Simulation summary

SrGdVO4 (I4mm, tetragonal), element: Li by r²SCAN -> calculated band gap once filled with Li 1.31 eV
LuOs2Be3 (P6/mmm) by r²SCAN -> magnetic moment 0.0 μB per atom
Rb2CuTaSe4 (Fddd, orthorhombic) by r²SCAN -> calculated band gap 1.8 eV
SrGeO2(OH)2 (Cc) by HSE06 -> calculated least direct gap 5.89 eV
orthorhombic YMnO3 (Pnma) by r2SCAN+U -> volume 11 Å³ per atom; vs expt.: YMnO3 (P63cm): volume = 12.52 Å³/atom (200 K, diffraction)
TiVPdSb3 (R3c, rhombohedral) by r²SCAN -> volume 22 Å³ per atom
Li4ZnS3 (P3m1, trigonal) by r²SCAN -> magnetic moment 0.0 μB per atom
HgF2 (mercury difluoride) (Pnma, orthorhombic) by HSE06 -> calculated least direct gap 2.64 eV
LiBO2 (lithium metaborate) (Pna21, orthorhombic), gap: HSE06, wavelength: 589, thickness: 500 by an independent-particle absorption spectrum (r2SCAN, shifted to HSE06's gap) -> Abbe number 108.7
Be4In3Al5S16 (Pm) by DD-RSH-CAM with spin-orbit coupling -> calculated excess of the least direct gap over the band gap by DD-RSH-CAM 0.17 eV
Ni5Zr3Te6 (Cm) by r2SCAN+rVV10 -> volume 22 Å³ per atom
ordered Cd0.5Zn0.5S (I-42d, tetragonal) by HSE06 with spin-orbit coupling -> calculated band gap 2.6 eV
Cs2SnGeCl6 (Fm-3m) by r2SCAN+rVV10 -> formation energy -1.6 eV per atom
V3Re2Ru2Al (R-3m, rhombohedral) by r²SCAN -> density 11.55 g/cm³, energy above competing phases 54 meV/atom, cohesive energy 6.19 eV/atom, states at Fermi level 0.29 per eV per atom
WSeS (R3m) by r2SCAN+D4 -> formation energy -0.8 eV per atom
Lu2AgRuO6 (Pnnm, orthorhombic) by r²SCAN -> formation energy -2.3 eV per atom
Hg2As2PBr (C2/c, monoclinic) by r2SCAN+rVV10 -> magnetic moment 0.0 μB per atom
KGdGeTe4 (P21, monoclinic) by r2SCAN+rVV10 (remark: the magnetic order is undecided) -> magnetic moment 0.0 μB per atom
Y2ScC4S (Imm2, orthorhombic) by PBEsol, Reuss's bound at 300 K -> Reuss bulk modulus at 300 K by PBEsol 114 GPa
Rb2CoI4 (I-42m, tetragonal) by r2SCAN+U+rVV10 -> magnetic moment 0.4 μB per atom
NiMo2O6 (Pbcn, orthorhombic) by r2SCAN+U -> volume 11 Å³ per atom
LuCuGe (P63mc, hexagonal) by r²SCAN -> bulk modulus 105 GPa
K2Cd3Pb (P63/mmc) by PBE -> calculated band gap 0.0 eV
RbNa2Zn3As3 (P63/mmc, hexagonal) by r²SCAN -> formation energy -0.6 eV per atom
KTl3CrF5 (R-3m, rhombohedral) by r2SCAN+U -> density 6.52 g/cm³, energy above competing phases 463 meV/atom
Tl2SnCl6 (thallium hexachlorostannate) (Fm-3m, cubic) by HSEsol -> calculated band gap 3.6 eV
CoSnF6 (R-3, rhombohedral) by r2SCAN+U -> magnetic moment 0.0 μB per atom
KOsBr5 (Cmmm, orthorhombic) by r²SCAN -> formation energy -0.6 eV per atom
BiI3-type iron trichloride by r2SCAN+rVV10 -> largest atomic moment 3.96 μB, magnetisation 0.00 T, lead of parallel spins over the best other order -8 meV per magnetic atom; vs expt.: ordered moment = 4.3 μB (for Fe, 4.2 K)
CsYbCl3 (Pm-3m, cubic) by HSE06 -> calculated least direct gap 3.10 eV
Na3Mn2Cl5F2 (C2/m, monoclinic) by r2SCAN+U -> density 2.55 g/cm³
RaWO4 (I41/a, tetragonal) by r²SCAN -> calculated band gap 5.3 eV